First-principles data

| Compound | Symmetry | Case | expt. | Theory | Remark | Result |
|---|---|---|---|---|---|---|
| InGa$_{2}$BN$_{4}$ | No. 156 | - | - | PBE | - | energy of formation -0.12 eV/atom |
| LiGaTe$_{2}$ | No. 123 | - | - | LDA | doubtful: it includes the strain energy of another functional's geometry | energy of formation -0.31 eV/atom |
| ordered MoSe$_{1.75}$Te$_{0.25}$ | No. 8 | - | - | optB88-vdW | - | volume 23.0 Å³/atom |
| CrMoN$_{2}$ | No. 164 | under biaxial strain of +0.5% in the (10-10) plane | - | PBE | doubtful | lattice constant c 5.425 Å; density 7.936 g/cm³; mean distance to the nearest neighbour 2.077 Å; shortest distance from N to its first shell of neighbours 2.046 Å; longest distance from N to its first shell of neighbours 2.174 Å; strain normal to the (10-10) plane -0.324 % |
| KLaNb$_{2}$O$_{6}$ | No. 123 | under biaxial strain of +1% in the (100) plane | - | MACE-MPA-0 (machine-learned potential) | - | energy relative to the unstrained cell 2.900 meV/atom; mean in-plane stress, positive in tension 3.372 GPa |
| Mg3ZnO4 | P4/mmm | at 5 GPa | - | r2SCAN | - | calculated smallest direct gap 4.525 eV |
| ordered Nb$_{0.5}$Ta$_{0.5}$MoS$_{4}$ | No. 187 | - | - | rVV10 | doubtful: it includes the strain energy of another functional's geometry | energy of formation -1.02 eV/atom |
| ordered PbZr$_{0.5}$Ti$_{0.5}$O$_{3}$ | No. 123 | - | - | PBEsol | without LO-TO splitting | top optical phonon 741 cm-1 |
| TaCo2 | Fd-3m | - | volume = 12.59 Å³/atom (diffraction) | PBEsol | - | volume 12.3 Å³/atom |
| Cs$_{4}$ZnCl$_{6}$ | No. 229 | +3% uniaxial deformation along [001] | - | PET-OMat-S (machine-learned potential) | - | energy relative to the unstrained cell 1.352 meV/atom; uniaxial stress, positive in tension 0.342 GPa |
| ordered HgTe$_{0.5}$S$_{0.5}$ | No. 8 | - | - | LDA | - | energy of formation -0.19 eV/atom |
| defect chalcopyrite CdGa2Se4 | I-4 | - | - | mBJ | - | hole mass (harmonic mean over directions) 0.503 m_e |
| K$_{4}$Ag$_{2}$AsBi | No. 38 | (001)-plane biaxial strain: +3%, cell clamped out of plane | - | PBEsol | without LO-TO splitting | top optical phonon 208 cm-1 |
| Zr$_{5}$CN$_{4}$ | No. 166 | under biaxial strain of +1.6% in the (10-10) plane | - | PET-OMat-S (machine-learned potential) | - | energy relative to the unstrained cell 8.434 meV/atom; mean in-plane stress, positive in tension 6.759 GPa |
| TiSiC$_{2}$ | No. 160 | - | - | PET-OMat-S (machine-learned potential) | without LO-TO splitting | top optical phonon 734 cm-1 |
| MoTe$_{2}$ | - | two-dimensional structure | - | LDA | - | lowest optical phonon at the zone centre (negative if imaginary) 119.4 cm⁻¹ |